With rVV10, we obtain for SnIn6Te10 (space group R-3m, #166) a ΔHf of -0.24 eV/atom.

Calculations on CS14 (space group R-3m, #166) (at 3 GPa) with r2SCAN+D3(BJ) yield a mean atomic volume of 21.8 Å³/atom. Experiment gives CS14 (R-3m) at ambient pressure a volume of 25.30 Å³/atom (diffraction).